Calculated properties

CsRbPtH₄ (cesium rubidium platinum hydride) [I-4m2, tetragonal] was studied in HSE06, where its calculated band gap equals 3.54 eV.
WPBi [I4/mmm, tetragonal] was studied in HSE06, where its calculated band gap equals 0.00 eV.
Within HSE06, BaLiBi [P63/mmc] (+5.4% shear strain between [0001] and [1-100]) is found to have a calculated band gap of 1.07 eV.
Sn₃Cd₃S₂Te₄ [Pm, monoclinic] (at the lattice parameters of Sn₃Ge₃S₂Te₄) was studied in HSE06, where its calculated band gap equals 0.00 eV.
Ga4Al4P5As3 [Pmm2] (at 2 GPa) was studied in PBE0, where its calculated band gap equals 2.69 eV.
Au9CuAg2 [Cmmm] (at 8 GPa) was studied in PBEsol, where its calculated band gap equals 0.00 eV.
Within LDA, C₁₈H₁₀F₂N₂O₄ [P-1, triclinic] (at 1 GPa) is found to have a calculated band gap of 0.00 eV.
AgC₄N₃ [Ima2, orthorhombic] ((010) in-plane biaxial strain of -0.8%) was studied in LC-ωPBE, where its calculated band gap equals 9.93 eV.
Within rev-vdW-DF2, TaPdTe₄ (tantalum palladium telluride) [Cm, monoclinic] (under biaxial strain of +1% in the (100) plane, other dimensions fixed) is found to have a calculated band gap of 0.00 eV.
Within TASK, K3BBi2 [C2/c] is found to have a calculated band gap of 2.13 eV.
Within HSE06, ordered Hg₀.₇₅Zn₀.₂₅Se [Amm2, orthorhombic] is found to have a calculated band gap of 0.30 eV.
Within PBEsol, intermetallic PdNiCu₃ [C2/c, monoclinic] (at the lattice parameters of PdAuCu₃) is found to have a calculated band gap of 0.00 eV.
K2FeRuO6 [R3m] (-1.5% uniaxial strain along [0001], other dimensions held) was studied in OFR2, where its calculated band gap equals 0.00 eV.
Within HSE06, MgPbP₂ (magnesium lead phosphide) [I-42d, tetragonal] (ε_[001] = +0.8%, uniaxial) is found to have a calculated band gap of 1.16 eV.
Within PBEsol, intermetallic PdPt₃Al₈ [Pm-3m, cubic] is found to have a calculated band gap of 0.00 eV.
Within HSE06, Cu₂CdSiSe₂Te₂ [C2, monoclinic] (-3% [001] uniaxial strain, lateral dimensions fixed) is found to have a calculated band gap of 1.48 eV.
Within HSE06, MgY2 [I4/mmm] (+2.25% biaxial strain in the (100) plane, other dimensions held) is found to have a calculated band gap of 0.00 eV.
In6NPAs4 [Pm] was studied in HSE03, where its calculated band gap equals 0.00 eV.
Within HSE06, Sc5Cu4Al [P4/mmm] (+4.5% uniaxial strain along [100]) is found to have a calculated band gap of 0.00 eV.
RhAsS [Pmn21] was studied in r2SCAN, where its calculated band gap equals 0.29 eV. In experiments on RhAsS (phase not stated), the band gap is 1.2 eV.
C₆H₈O₂ [C2/c, monoclinic] was studied in HSE06+D3(BJ), where its calculated band gap equals 3.56 eV.
Within HSE06, GeCPb6 [Cmm2] is found to have a calculated band gap of 0.00 eV.
Pb₂Si₂CGe₃ [Cmm2, orthorhombic] (at the lattice parameters of Sn₂Si₂CGe₃) was studied in LDA, where its calculated band gap equals 0.00 eV.
BaVS3 [Pm-3m] (at 6 GPa) was studied in rev-vdW-DF2, where its calculated band gap equals 0.00 eV.
C₆H₁₆O₁₄ [P-1, triclinic] (at 2 GPa) was studied in r2SCAN+D3(BJ), where its calculated band gap equals 5.75 eV.
α-Bi2SeO5 [Aem2] was studied in HSE06+D3(BJ), where its calculated band gap equals 4.13 eV.
Within MS2, V₄SiSe₈ [F-43m, cubic] is found to have a calculated band gap of 0.00 eV.
Within PBEsol, Cs₂PtF₆ (cesium platinum fluoride) [P-3m1, trigonal] is found to have a calculated band gap of 2.71 eV.
BaSr3O8 [Fmmm] was studied in PBEsol, where its calculated band gap equals 2.06 eV.
Within HSE06, Cs₂NaAlI₆ (cesium sodium aluminum iodide) [P-3m1, trigonal] is found to have a calculated band gap of 2.81 eV.
Within DD-r2SCANH, C6H4S4 [P-1] (at 2 GPa) is found to have a calculated band gap of 3.08 eV.
N [R-3c] (+1.2% shear strain between [1-100] and [11-20]) was studied in DD-RSH-CAM, where its calculated band gap equals 14.95 eV. As measured, N2 (Pa-3) has an optical gap of 8.5 eV (film, 6 K, VUV absorption).